Computed values

hybrid DFT (HSE06) gives 10H-silicon carbide (P3m1) (at 8 GPa) a volume of 9.9 Å3/atom. As measured, SiC (P3m1) at ambient pressure has a volume of 10.34 Å³/atom (diffraction).
DFT-PBEsol predicts that N2OZr2 (I4/mmm) has a volume of 17.6 Å3/atom.
r2SCAN+rVV10 predicts that Cu3In (I4/mmm) has a volume of 13.6 Å3/atom.
PBEsol+D3 gives Ag3C6LiNa2 (R32) (+0.75% uniaxial strain along [11-20]) a volume of 18.7 Å3/atom.
hybrid DFT (HSE06) predicts that N2S2Sr5 (C2/m) has a volume of 25.1 Å3/atom.
DFT-PBEsol gives IrNaS2 (R-3m) a volume of 17.5 Å3/atom.
DFT (r2SCAN) gives ordered ScTa0.5Nb0.5O4 (P2) a volume of 11.6 Å3/atom.
BEEF-vdW gives aluminum monoxide (I4/mmm) a volume of 13.1 Å3/atom.
hybrid DFT (HSE06) gives Nb2ReZn (P4/mmm) a volume of 16.1 Å3/atom.
DFT-PBEsol gives Ba2LaO6Ru (P-1) (+1% biaxial strain in the (100) plane) (remark: not the ground state) a volume of 15.5 Å3/atom. When unstrained Ba2LaO6Ru (P-1) is measured, the volume is 15.59 Å³/atom (diffraction).
r2SCAN+D3(BJ) gives ordered In0.5Ga0.5S0.5Se0.5 (P3m1) (+0.75% biaxial strain in the (0001) plane) a volume of 25.6 Å3/atom.
SevenNet-0+D3(BJ) (machine-learned potential) gives α-krypton difluoride (at 8 GPa) a volume of 14.3 Å3/atom.
MS2 predicts that Ge2Si (I4_1/amd) (+1% biaxial strain in the (110) plane) has a volume of 22.1 Å3/atom.
MS-B86bl predicts that CoFeSiTi (F-43m) (+0.75% biaxial strain in the (001) plane) has a volume of 11.6 Å3/atom.
TM predicts that palladium monosilicide (P4/nmm) has a volume of 13.9 Å3/atom. Experiment gives PdSi (Pnma) a volume of 14.51 Å³/atom (diffraction).
GFN1-xTB (tight binding) gives A15 tungsten (+1.5% biaxial strain in the (001) plane) a volume of 18.2 Å3/atom. Measurements on unstrained W (Pm-3n) find a volume of 16.42 Å³/atom (diffraction).